[r2SCAN meta-GGA] Sr2Hf7C7O2 (I4/mmm): net magnetic moment μ = 0.00 Bohr magnetons per atom
[r2SCAN meta-GGA] RuPtGa3 (I4mm): mass density = 11.68 g/cc, E_hull (compound itself excluded from the hull) = 121 meV/atom, cohesive energy per atom = 4.52 eV atom⁻¹, density of states at the Fermi level = 0.36 per eV per atom
[r2SCAN+rVV10] InCsS2 (#140): mass density = 4.37 g/cc, E_hull (compound itself excluded from the hull) = 59 meV/atom, cohesive energy per atom = 3.55 eV atom⁻¹
[r2SCAN+U] Cu2La2O5 (#6): volume per atom = 16.2 Å^3/atom [experiment: Cu2La2O5 (Pbam): volume = 12.44 Å³/atom (10 K, diffraction)]